Simulation summary

Crystal	Space group	System	Method	Computed bandgap energy [eV]	measured
tetragonal Y-Rh-Sn compound YRh2Sn	No. 139	-	optB88-vdW	0.00	-
tetragonal Zr-Cu-Al compound Zr2CuAl	No. 139	-	HSE12s	0.00	-
monoclinic magnesium metaniobate	No. 12	-	HSE	5.61	MgNb2O6 (Pbcn): optical gap 4.2 eV (single crystal, 15 K, optical absorption edge)
hexagonal Mg-Sn compound MgSn5	No. 189	-	WC	0.00	-
anti-Ruddlesden-Popper Sr4Sb2O	-	-	PBEsol+SOC	0.68	-
SrCa2S3	P-3m1	-	LDA	2.04	-
InAl3As4	P-43m	-0.8% uniaxial strain along [001]	DD-r2SCANH	2.21	-
hexagonal Ca2SrI6 (calcium strontium iodide)	No. 189	-	HSE	4.07	-
orthorhombic AlBN2	No. 26	biaxial ε_∥ = +1%, (001) plane	r2SCANh	5.41	-
tetragonal CuZn2GaTe4 (copper zinc gallium telluride)	No. 121	-	AM05	0.71	-
tetragonal Pt-Cu-Au compound Pt2CuAu	No. 139	at the lattice parameters of Pt2CuZn	HSE12s	0.00	-
trigonal Ga2AlN3 (gallium aluminum nitride)	No. 156	at a pressure of 10 GPa	r²SCAN	3.09	Ga2AlN3 (alloy, P63mc): band gap 4.09 eV (film, photoluminescence peak)
rock salt magnesium selenide	-	[111] axis strained uniaxially by -3%	DD-r2SCANH	3.16	unstrained MgSe (zinc blende, F-43m): band gap 4.05 eV (300 K)
hexagonal Sc3ZnO (scandium zinc oxide)	No. 176	-	HSE	0.00	-
orthorhombic oxygen	No. 67	-	HSE06+D3	2.06	-
rhombohedral BaLa2SnO6 (barium lanthanum tin oxide)	No. 146	[0001] axis strained uniaxially by -1.5%	r2SCAN+SOC	3.81	-
cubic Mg-Sc-Cu-Zn compound MgScCuZn	No. 216	-	HSE	0.00	-
monoclinic MgZn2CdTe4 (magnesium zinc cadmium telluride)	No. 6	-	GLLB-SC	2.13	-
Sr2AuAs	Fm-3m	on the lattice of Ca2AuAs	M06	1.19	-
orthorhombic YAgSSe	No. 35	-	LDA+SOC	0.79	-
cubic MgInGa4S8 (magnesium indium gallium sulfide)	No. 216	[111] axis strained uniaxially by -3%	HSE	0.00	-
tetragonal Ba2PbSrO4 (barium lead strontium oxide)	No. 123	-	HSE03	2.29	-
orthorhombic ordered ZnS0.75Se0.25	No. 38	-	HSE	2.83	-
orthorhombic SrSeS	No. 63	-	vdW-DF3-opt1	0.31	-
tetragonal La2Ru2GeSi	No. 99	-	GGA-PBEsol	0.00	-
trigonal LiLaYC3O9F	No. 156	-	RS-DDH	7.47	-
hexagonal Pd-Cu compound PdCu5	No. 189	at the lattice parameters of PdZn5	LDA	0.00	-
monoclinic Ga3SiCN3	No. 6	-	GGA-PBEsol	2.54	-
Hf2Ti2Ru	R-3m	-	HISS	0.00	-
hexagonal Ag-Ni-In compound AgNi2In	No. 194	at the lattice parameters of MgNi2In	HSE	0.00	-
AuCu5	P-62m	on the lattice of AuZn5	MS-B86bl	0.00	-
orthorhombic Mg-Sc-Pt compound MgScPt	No. 63	under biaxial strain of -4.5% in the (001) plane, other dimensions fixed	rev-vdW-DF2	0.00	-